First-principles data

When a sheet of CaMgSbI (two layers, turned 180°, I over I) is calculated with HSEsol, the ionization potential is 5.62 eV.
When LaYScGaC in Pmmm (1 + 1 superlattice) is calculated with DFT-r2SCAN, the energy of formation is -0.54 eV per atom.
When tetragonal Ti4Mn3Rh in No. 123 is calculated with r²SCAN-L, the density of states within about 0.4 eV of the Fermi level is 0.913 states/eV per atom.
We ran DFT-r2SCAN on tetragonal BaSrCu6Si2 in No. 115 (1/1 superlattice) and found that its density of states within about 0.4 eV of the Fermi level is 0.402 states/eV per atom.
When trigonal TiMoS2TeSe in No. 156 (1/1 superlattice) is calculated with mBEEF, the density of states within about 0.4 eV of the Fermi level is 0.343 states/eV per atom.
We ran v2-sregTM on monoclinic Ti2AgAu in No. 10 (4/4 superlattice) and found that its calculated band gap is 0.00 eV.
When tetragonal GeSe2 in No. 122 is calculated with GW (G0W0 from r²SCAN), the median energy of the optical transitions is 6.033 eV.
We ran DFT-PBEsol on trigonal GdInO3 in No. 156 (1/1 superlattice) and found that its volume is 13.1 Å³ per atom. Experimentally, GdInO3 (P63cm) has a volume of 14.27 Å³/atom (273 K, diffraction).
When tetragonal Mg2RuAg in No. 123 is calculated with DFT-HSE06, the volume is 16.1 Å³ per atom.
We ran DFT-r2SCAN on tetragonal LaNiSnN in No. 129 and found that its density of states within about 0.4 eV of the Fermi level is 0.395 states/eV per atom.
We ran revTPSS on tetragonal Ta2VMn in No. 123 and found that its density of states within about 0.4 eV of the Fermi level is 0.898 states/eV per atom.
We ran PET-OMat-S (machine-learned potential) on tetragonal Ir2Co2SiGe in No. 129 (2/2 superlattice) and found that its elastic constant C44 is 30.93 GPa, its Poisson's ratio (Hill average) is 0.380, its longitudinal speed of sound in a polycrystal is 4.846 km/s, its transverse speed of sound in a polycrystal is 2.130 km/s and its elastic Debye temperature is 303.9 K.
We ran PET-OMAD-S (machine-learned potential) on orthorhombic Ca4Pt4ZnCd in No. 47 (1/1 superlattice) and found that its energy of formation is -0.80 eV per atom.
We ran DFT-HSE06 on wurtzite GaP in No. 186 and found that its hole mass (harmonic mean over directions) is 0.281 m_e. Experimentally, GaP (F-43m) has a hole mass of 0.5 m_e (mean value).
We ran DFT-PBEsol on orthorhombic Th2CuAgAsPO2 in No. 25 (1/1 superlattice) and found that its energy of formation is -1.97 eV per atom.
When monoclinic TaNbGaC in No. 7 (2/2 superlattice) is calculated with PET-MAD-S 1.6 (machine-learned potential), the shear modulus (Hill average) is 102.4 GPa, the Young's modulus (Hill average) is 257.1 GPa, the Poisson's ratio (Hill average) is 0.256, the longitudinal speed of sound in a polycrystal is 5.492 km/s, the transverse speed of sound in a polycrystal is 3.146 km/s and the elastic Debye temperature is 429.0 K.
We ran DFT-r2SCAN on monoclinic BaSr2CaIr4 in No. 6 (2/2 superlattice) and found that its density of states within about 0.4 eV of the Fermi level is 0.493 states/eV per atom.
We ran DFT-PBEsol on In2Ag3Au3Sb2 in Pmm2 (1 + 1 superlattice) and found that its density of states within about 0.4 eV of the Fermi level is 0.346 states/eV per atom.
We ran rMS-RPBEl on orthorhombic Ba2Cu2AsSb in No. 51 (remark: doubtful: it includes the strain energy of another functional's geometry) and found that its energy of formation is -0.73 eV per atom.
When cubic LaMn2 in No. 227 is calculated with SOGGA (remark: not the ground state), the density of states within about 0.4 eV of the Fermi level is 1.195 states/eV per atom, the spin polarisation near the Fermi level is -8.00 %, the largest spin moment on one atom is 2.090 μB, the magnetocrystalline anisotropy (positive for an easy axis) is 0.000 meV/atom, the magnetocrystalline anisotropy per volume (positive for an easy axis) is 0.000 MJ/m³ and the orbital moment of the most magnetic element is -0.008 μB.
We ran DFT-PBEsol on cubic Rh3Co in No. 221 (remark: doubtful) and found that its net moment is 0.68 μB per atom.
We ran HISS on monoclinic HfLi2AgAuHg in No. 7 (2/2 superlattice) and found that its density of states within about 0.4 eV of the Fermi level is 0.295 states/eV per atom.
We ran MACE-MPA-0 (machine-learned potential) on tetragonal MnVRh2 in No. 123 (4/4 superlattice) and found that its energy of formation is -0.26 eV per atom.
When NaLiTi2S4 in P21/m (2 + 2 superlattice) is calculated with DFT-HSE06, the density of states within about 0.4 eV of the Fermi level is 0.279 states/eV per atom.